Simulation summary

At the r²SCAN level, Cs₂PbBiAs [C2/m, monoclinic] shows a volume of 47 Å^3/atom.
At the r2SCAN+rVV10 level, K₂TcBr₆ [Fm-3m, cubic] shows a volume of 30 Å^3/atom.
At the r²SCAN level, Sr(ClO4)2 [C2/m] shows a volume of 13 Å^3/atom. In the lab, Sr(ClO4)2 (Pbca) shows a volume of 14.79 Å³/atom (298 K, diffraction).
At the r²SCAN level, CuMnFeS3 [Cm] shows a volume of 19 Å^3/atom.
According to r2SCANh, La2TiO4S [P4/nmm] has a volume of 15 Å^3/atom.
According to r²SCAN, Fe11Co3Ir2 [P4/mmm] has a volume of 12 Å^3/atom.
At the r²SCAN level, HfZrRe2Tc2 [R3m] shows a volume of 17 Å^3/atom.
At the r²SCAN level, ordered K₀.₅Li₀.₅O [C2, monoclinic] shows a volume of 13 Å^3/atom.
According to r²SCAN, LiSmO2 [Pnma] has a volume of 12 Å^3/atom.
At the GGA-PBE level, GdTi₂B₆ [Pmma, orthorhombic] shows a volume of 10 Å^3/atom.
According to r2SCAN+U, LiNiMn₂F₇ [P-1, triclinic] has a volume of 12 Å^3/atom.
At the GGA-PBE level, BaMnF₄ [Cmc2₁, orthorhombic] shows a volume of 17 Å^3/atom. Experimentally, it has a volume of 16.13 Å³/atom (296 K, diffraction).
At the r2SCAN+rVV10 level, Nb₂W₇S [P4/nmm, tetragonal] shows a volume of 16 Å^3/atom.
At the r2SCAN+U level, NaCoF3 [P21/c] shows a volume of 12 Å^3/atom. When NaCoF3 (Pnma) is measured, the volume is 11.83 Å³/atom (293 K, diffraction).
At the r2SCAN+rVV10 level, MgMnSe₂ [Pna2₁, orthorhombic] shows a volume of 25 Å^3/atom.
At the r²SCAN level, BaSr₂SnSe₄ [P4/mmm, tetragonal] shows a volume of 32 Å^3/atom.